DFT results

DFT (PBEsol) gives Pb2Co2Y in I4/mmm a density ρ of 10.14 g/cm³, an average nearest-neighbor distance ⟨d_NN⟩ of 2.684 Å, a length of lattice vector a of 4.335 Å, a unit cell dimension c of 10.82 Å and a mean Pb-site bond distance (CN = 5) of 2.584 Å. When unstrained SrC2 (I4/mmm) is measured, the highest zone-centre phonon is 1850 cm⁻¹ (powder). DFT (PBE) predicts that tetragonal strontium dicarbide in I4/mmm (+3% uniaxial deformation along [110]) (remark: without LO-TO splitting) has a highest-frequency Γ mode without LO–TO splitting of 1861 cm-1. DFT (LDA) predicts that 1T-HfS2 in P-3m1 (+3% biaxial strain in the (0001) plane) has an average volume per atom of 21.6 Å3/atom. DFT (PBEsol) predicts that SnTiPb2O6 in Pmm2 has an electron effective mass of 0.59 mₑ. As measured, Zn0.6Mg0.4O (alloy, wurtzite, P63mc) has an optical gap of 4.35 eV (film, 298 K, approximate, excitonic absorption edge, barrier layers, optical transmittance). HSE06@PBE predicts that Zn3Mg2O5 in Imm2 (-4.5% uniaxial deformation along [100]) has a calculated lowest direct bandgap of 3.299 eV. DFT (r2SCAN) gives Ga4Hf in Im-3m a density of states within about 0.4 eV of the Fermi energy of 0.774 states/eV per atom. DFT (PBEsol) gives Al2ScLuO6 in Imm2 (cell parameters taken from LaScAl2O6) an average nearest-neighbor distance ⟨d_NN⟩ of 1.970 Å and a mean Lu-site bond distance (CN = 5) of 2.261 Å. rev-vdW-DF2 predicts that InBN2 in P-6m2 has a density of states within about 0.2 eV of the Fermi energy of 0.107 states/eV per atom. PET-MAD-S 1.6 (machine-learned potential) predicts that Hf3Y2C4P in R3m has an isotropic shear modulus μ (Hill approximation) of 111.9 GPa, an isotropic Young's modulus in the Voigt–Reuss–Hill (VRH) scheme of 267.3 GPa, a C11 of 290.6 GPa, a C12 of 69.47 GPa, a C13 of 81.00 GPa and a C33 of 268.9 GPa. PBE+D3 predicts that AgIn in Pm-3m has an average volume per atom of 21.0 Å3/atom. MACE-MPA-0 (machine-learned potential) predicts that HgTi2C2 in P4mm has an average volume per atom of 16.6 Å3/atom. PW91 predicts that NbTaK2O6 in R3m (+1.5% biaxial strain parallel to (0001)) has a hole effective mass m_h* harmonically averaged over directions of 1.611 mₑ, a strain-induced change in total energy of 5.106 meV atom⁻¹ and an average of the two in-plane principal stresses (tension taken as positive) of 3.961 GPa. DFT (PBE) predicts that In8CdAu in C222 (remark: doubtful) has a density of states within about 0.2 eV of the Fermi energy of 0.417 states/eV per atom. DFT (PBEsol) predicts that Ti2Ni2AlP in R3m has a hole effective mass m_h* harmonically averaged over directions of 0.728 mₑ. Experimentally, ZnS (F-43m) has a band gap of 3.68 eV (cubic, 298 K). vdW-DF-cx predicts that zinc-blende ZnS in F-43m has a calculated lowest direct bandgap of 2.322 eV. When CaH2 (Pnma) is measured, the volume is 12.25 Å³/atom (150 K, diffraction). DFT (PBE) predicts that CaH2 in P42/mnm has an average volume per atom of 15.7 Å3/atom. Experimentally, GeHfO4 (I41/a) has a volume of 10.34 Å³/atom (diffraction). DFT (r2SCAN) gives GeHfO4 in Cmmm an average volume per atom of 10.9 Å3/atom. hybrid DFT (HSE06) predicts that SnHfO4 in P-4m2 has a calculated lowest direct bandgap of 3.656 eV. DFT (PBEsol) gives PbPd2O3 in Cmmm (at 12 GPa) a calculated electronic band gap of 0.00 eV. DFT (PBE) gives HfPbO2S in P4/mmm an average volume per atom of 17.7 Å3/atom. DFT (PBE) predicts that W2MoO9 in Cmmm (-0.5% biaxial strain in the (001) plane) has an average volume per atom of 15.2 Å3/atom. hybrid DFT (HSE06) gives hexagonal-diamond germanium in P6_3/mmc a calculated lowest direct bandgap of 0.398 eV. DFT (r2SCAN) predicts that a sheet of HfSeTe has a CBM depth below vacuum of 4.71 eV. PET-OMat-S (machine-learned potential) predicts that CoMnLaGe2 in I-4m2 (remark: not the ground state) has a C44 of 61.56 GPa, a Poisson's ratio ν_H in the Hill approximation of 0.273, a longitudinal sound speed in the polycrystalline material of 4.668 km/s, a transverse sound velocity v_t of the polycrystalline aggregate of 2.608 km/s and a Debye temperature from elastic constants of 329.6 K. DFT (PBE) predicts that a free-standing 2D crystal of W2S3Se (+4% equibiaxial in-plane strain) has an electron effective mass of 0.28 mₑ. r²SCANh gives LiRbS in P6_3/mmc a calculated electronic band gap of 3.66 eV. PBE0@PBE predicts that ZnHgMg2S4 in Cm has a calculated lowest direct bandgap of 3.370 eV. MACE-MPA-0 (machine-learned potential) gives Sn2PbBaO6 in Amm2 a frequency of the lowest Γ-point optical mode (negative values denote imaginary frequencies) of -41.49 cm-1. DFT (PBE) predicts that RuSiS4 in Cmmm has an average volume per atom of 17.7 Å3/atom. DFT (LDA) predicts that alpha-silicon nitride (+1.6% biaxial strain parallel to (0001)) has a hole effective mass m_h* harmonically averaged over directions of 1.287 mₑ, a strain-induced change in total energy of 7.835 meV atom⁻¹ and an average of the two in-plane principal stresses (tension taken as positive) of 7.639 GPa. MACE-MPA-0 (machine-learned potential) gives Mn2FePtNi12 in Pmmm an isotropic shear modulus μ (Hill approximation) of 92.48 GPa and an isotropic Young's modulus in the Voigt–Reuss–Hill (VRH) scheme of 239.4 GPa. rSCAN predicts that In2Mg2O5 in P6_3/mmc (remark: doubtful: it includes the strain energy of another functional's geometry) has a ΔH_f of -2.22 eV atom⁻¹.